Task: estimate the MEAM (force field) result for MnCo₄Fe in P6/mmm, #191 (-1.2% strain applied along the [0001] axis).
Answer: volume 11.3 Å³/atom

Task: estimate the MACE-MPA-0 (machine-learned potential) result for KRbS₅ in Cm, #8 (under 1.5 GPa).
Answer: volume 29.1 Å³/atom

Task: estimate the DFT (r2SCAN) result for Ti10CdIn in C2/m.
Answer: volume 17.7 Å³/atom

Q: What does optPBE-vdW give for AlMn₂Si in P4/mmm, #123?
A: The volume is 12.0 Å³/atom.

Task: estimate the SevenNet-0 (machine-learned potential) result for Sn₃MgSr in I4̄m2, #119.
Answer: volume 30.6 Å³/atom

Task: estimate the DFT (r2SCAN) result for Ge₇C in Amm2, #38.
Answer: volume 20.0 Å³/atom

Task: estimate the DFT (PBEsol) result for Hg₃Te₂Cl₂ in I2₁3, #199.
Answer: volume 29.0 Å³/atom
Experimentally, it has a volume of 29.01 Å³/atom (diffraction).

Q: What does hybrid DFT (HSE06) give for In₄CuAu in P4/mmm, #123?
A: The volume is 22.5 Å³/atom.